| crystal | symmetry | system | method | result | experimental value |
|---|---|---|---|---|---|
| CaPbS2 | R-3m, No. 166 | - | DFT-PBEsol | lattice parameter a 4.069 Å; unit cell dimension c 20.22 Å; mass per unit volume 5.348 g/cm³; mean NN distance 2.861 Å | - |
| alpha-quartz SiO2 | P3221 | -0.5% biaxial strain in the (0001) plane | DFT (r2SCAN) | lattice parameter a 4.900 Å; unit cell dimension c 5.430 Å; mass per unit volume 2.651 g/cm³; mean NN distance 1.612 Å; minimum first-shell distance around O 1.612 Å; longest center-to-vertex distance in the O coordination polyhedron 1.617 Å | unstrained SiO2 (α-quartz, P3121): a = 4.91, c = 5.371 Å (natural mineral, XRD Rietveld), density 2.648 g/cm³ |
| In2GaP2As | Imm2 | +0.75% biaxial strain in the (001) plane | DFT-PBE | lattice parameter a 4.179 Å; lattice parameter b 4.196 Å; unit cell dimension c 17.58 Å; mass per unit volume 4.699 g/cm³; mean NN distance 2.524 Å; minimum first-shell distance around In 2.574 Å | - |
| Pb4SeTe3 | R-3m, No. 166 | +2.4% biaxial strain parallel to (0001) | DFT (LDA) | lattice parameter a 4.565 Å; unit cell dimension c 42.45 Å; mass per unit volume 8.391 g/cm³; mean NN distance 3.157 Å; minimum first-shell distance around Te 3.206 Å; longest center-to-vertex distance in the Te coordination polyhedron 3.213 Å | - |
| BaVSe3 | P63/mmc | no spin | DFT-PBEsol | lattice parameter a 6.926 Å; unit cell dimension c 5.662 Å; mass per unit volume 6.003 g/cm³; mean NN distance 2.679 Å | BaVSe3 (P63/mmc): a = 6.999, c = 5.862 Å (diffraction) |
| HfWTi2O8 | Pmm2, No. 25 | -0.75% biaxial strain parallel to (001) | DFT-PBEsol | lattice parameter a 3.931 Å; lattice parameter b 6.333 Å; unit cell dimension c 8.323 Å; mass per unit volume 4.697 g/cm³; mean NN distance 1.884 Å; minimum first-shell distance around Ti 1.782 Å | - |
| WIrO6 | P4/mmm, No. 123 | uniaxial strain ∥ [001]: -2.4% | DFT (r2SCAN) | lattice parameter a 5.364 Å; unit cell dimension c 3.685 Å; mass per unit volume 7.391 g/cm³; mean NN distance 1.868 Å; minimum first-shell distance around W 1.843 Å; longest center-to-vertex distance in the W coordination polyhedron 1.892 Å | - |
| Mo4S5SeTe2 | P3m1 | - | rev-vdW-DF2 | lattice parameter a 3.273 Å; unit cell dimension c 25.67 Å; mass per unit volume 6.126 g/cm³; mean NN distance 2.482 Å; minimum first-shell distance around Mo 2.412 Å; longest center-to-vertex distance in the Mo coordination polyhedron 2.713 Å | - |
| Al2B4N3P3 | Cm | - | PBE+D3(BJ) | lattice parameter a 14.04 Å; lattice parameter b 2.873 Å; unit cell dimension c 8.769 Å; mass per unit volume 2.523 g/cm³; mean NN distance 1.641 Å; angle β between the conventional lattice vectors a and c 120.3 ° | - |
| Ta3VO10 | Pm, No. 6 | uniaxial strain ∥ [010]: -2% | DFT-PBE | lattice parameter a 3.936 Å; lattice parameter b 3.741 Å; unit cell dimension c 12.96 Å; mass per unit volume 6.561 g/cm³; mean NN distance 1.850 Å; minimum first-shell distance around O 1.608 Å | - |
| ZnNiF5 | P2_1/c, No. 14 | - | PBE+U | lattice parameter a 5.067 Å; lattice parameter b 9.643 Å; unit cell dimension c 7.457 Å; angle β between the conventional lattice vectors a and c 110.0 ° | - |
| zincblende CdS | - | - | DFT-PBEsol | lattice parameter a 5.833 Å; mass per unit volume 4.836 g/cm³; mean NN distance 2.526 Å; minimum first-shell distance around Cd 2.526 Å; longest center-to-vertex distance in the Cd coordination polyhedron 2.526 Å | a = 5.832 Å (cubic, 300 K), density 4.82 g/cm³ (cubic) |
| In3PSb2 | I-4m2 | - | DFT-PBE | lattice parameter a 4.535 Å; unit cell dimension c 19.20 Å; mass per unit volume 5.203 g/cm³; mean NN distance 2.748 Å; minimum first-shell distance around In 2.659 Å; longest center-to-vertex distance in the In coordination polyhedron 2.839 Å | - |
| BaAuBi | P63/mmc | at 1 GPa | DFT (r2SCAN) | lattice parameter a 4.905 Å; unit cell dimension c 9.285 Å; mass per unit volume 9.325 g/cm³; mean NN distance 3.109 Å; mean distance between the gold site and the 3 closest atoms 2.832 Å | BaAuBi (P63/mmc) at ambient pressure: a = 4.886, c = 9.241 Å (diffraction) |
| δ′-Ti2N | - | -2% biaxial strain parallel to (001) | DFT-PBEsol | lattice parameter a 4.026 Å; unit cell dimension c 8.876 Å; mass per unit volume 5.067 g/cm³; mean NN distance 2.020 Å; minimum first-shell distance around Ti 2.020 Å; longest center-to-vertex distance in the Ti coordination polyhedron 2.046 Å | unstrained Ti2N (P42/mnm): density 4.913 g/cm³ (X-ray density); unstrained Ti2N (δ, I41/amd): a = 4.149, c = 8.786 Å |
| HfZr | P-6m2 | -3% biaxial strain in the (0001) plane | DFT-PBEsol | lattice parameter a 3.074 Å; unit cell dimension c 5.193 Å; mass per unit volume 10.54 g/cm³; mean NN distance 3.074 Å; minimum first-shell distance around Zr 3.074 Å; longest center-to-vertex distance in the Zr coordination polyhedron 3.145 Å | - |